Calculated properties

MACE-MPA-0 (machine-learned potential) gives wurtzite InN (P63mc, no. 186) (+3% biaxial strain in the (0001) plane) an average volume per atom of 16.8 Å³/atom. In experiments on unstrained InN (P63mc), the volume is 15.39 Å³/atom (diffraction).
r2SCAN gives InAlSe3 (P63/mmc) (on the lattice of InAlS3) a calculated electronic band gap of 1.17 eV.
PBE gives Ba3HfZr2O9 (P4/mmm) an average volume per atom of 15.1 Å³/atom.
PET-OMAD-S (machine-learned potential) gives CdAs (P63/mmc, no. 194) a formation enthalpy of 0.16 eV/atom.
PBE gives zinc-blende InSb an average volume per atom of 36.5 Å³/atom. In experiments on it, the volume is 33.85 Å³/atom (diffraction).
GLLB-SC predicts that InGaAl2Se6 (Cm, no. 8) has a calculated minimum direct energy gap of 2.506 eV.
r2SCAN predicts that In3GaAl2Sb6 (P-4m2, no. 115) (remark: without LO-TO splitting) has a maximum zone-center phonon frequency (no LO-TO splitting) of 320 cm⁻¹.
r2SCAN+rVV10 predicts that MoAsBr (R3m) has an average volume per atom of 20.7 Å³/atom.